DFT results

Task: estimate the DFT (PBEsol) result for the MgGa5 (100) surface in C2/m, No. 12 (9.1 Å film) (remark: doubtful).
Answer: density of states within about 0.2 eV of the Fermi level 0.306 states/eV per atom

Task: estimate the HSE03 result for substitutional Te on the Br site (next to 3 Mn) in a sheet of PbMn2Br6 (1 in 18).
Answer: ionization potential 6.24 eV

Task: estimate the hybrid DFT (HSE06) result for ScZr3N4 in Pm-3m, No. 221.
Answer: density of states within about 0.4 eV of the Fermi level 0.255 states/eV per atom

Q: What does r2SCAN+D4 give for the LaSO (110) surface in Cmce, No. 64 (10.7 Å film)?
A: The ionization potential is 3.81 eV.

Q: What does BEEF-vdW give for neutral antisite Zr on the Br sublattice in ordered ZrBr1.5Cl1.5 in P-62m, No. 189 (24-atom cell, from the pure elements) (remark: doubtful: it includes the strain energy of another functional's geometry)?
A: The defect formation energy is 5.14 eV.

Q: What does HISS give for a sheet of MgPbBr4 in P2/m (1 layer)?
A: The electron affinity is 3.40 eV.

Task: estimate the DFT (PBEsol) result for a neutral vacancy on the Ga sublattice in Mg3Ni2Ga in Fd-3m, No. 227 (24-atom cell, from the pure elements).
Answer: defect formation energy 2.79 eV

Q: What does r2SCAN+SOC give for the Au2AgZn (110) surface in P4/mmm, No. 123 (10.4 Å film)?
A: The work function is 4.58 eV.

Task: estimate the r2SCAN+D3(BJ)-ATM result for substitutional In on the Cd site in Rb2CaCdF6 in Fm-3m, No. 225 (1 in 4).
Answer: net spin moment of the cell 1 μB and largest spin moment on one atom 0.267 μB

Task: estimate the DFT (LDA) result for the Sc2Zr2Ag (110) surface in I4/mmm, No. 139 (9.0 Å film).
Answer: work function 3.71 eV

Task: estimate the r2SCAN+D3(BJ)-ATM result for the MgBe2N2 (10-11) surface in P-3m1, No. 164 (13.6 Å film).
Answer: electron affinity 0.92 eV

Q: What does hybrid DFT (HSE06) give for C substituting for Ge (site 3 of 5) in Ge5Si11 in P3m1 (1 in 20)?
A: The calculated widest gap near the Fermi level is 0.404 eV and the calculated gap between filled and empty levels is 0.404 eV.

Task: estimate the HSE06+D3(BJ) result for a 2D sheet of WReSe4 in Pmmn, No. 59 (2 layers).
Answer: calculated band gap 0.00 eV

Q: What does DFT (PBEsol) give for the Ti2VC2 (001) surface in C2/m, No. 12 (22.1 Å film)?
A: The work function is 3.06 eV.

Task: estimate the DFT (r2SCAN) result for the RbKAuAs (110) surface in Ama2, No. 40 (12.1 Å film).
Answer: electron affinity 2.29 eV

Task: estimate the DFT (r2SCAN) result for the A-type Gd2O3 (0001) surface (11.7 Å film).
Answer: net moment 2.80 μB per atom

Task: estimate the DFT (PBEsol) result for the Ti6PtGe2 (10-10) surface in P-62m, No. 189 (18.6 Å film).
Answer: calculated band gap 0.00 eV

Task: estimate the DFT (r2SCAN) result for a neutral H interstitial in Sc6PtCu5 in Cmmm, No. 65 (36-atom cell, from the pure elements).
Answer: defect formation energy -0.45 eV

Q: What does DFT (PBEsol) give for the Zr3Fe2Ir (110) surface in P4/mmm, No. 123 (6.8 Å film)?
A: The calculated band gap is 0.00 eV.

Q: What does DFT (r2SCAN) give for Zr substituting for Zn in wurtzite ZnSe in P63mc (1 in 24)?
A: The lattice constant a is 4.025 Å, the lattice constant c is 6.596 Å, the mean distance from the doped site to its 4 nearest neighbours is 2.650 Å and the change in volume per atom is 1.686 %.

Q: What does hybrid DFT (HSE06) give for CaPtGe in P-62m, No. 189 (remark: doubtful: it includes the strain energy of another functional's geometry)?
A: The energy of formation is -0.87 eV per atom.

Task: estimate the mTASK result for Na substituting for Eu in EuHBr in P4/nmm (25% Na).
Answer: net spin moment of the cell 20 μB and largest spin moment on one atom 6.428 μB

Task: estimate the DFT (r2SCAN) result for the Ti3B3N (001) surface in Cmcm, No. 63 (6.0 Å film).
Answer: work function 3.86 eV

Q: What does HSE12 give for substitutional H on the O site (1-fold site) in Sn3PO4F3 in P1, No. 1 (1 in 12)?
A: The calculated widest gap near the Fermi level is 2.806 eV, the calculated gap between filled and empty levels is 1.254 eV, the net spin moment of the cell is 1 μB and the largest spin moment on one atom is 0.055 μB.
In experiments on undoped Sn3PO4F3 (R3), the band gap is 4.31 eV (powder, 295 K, diffuse reflectance).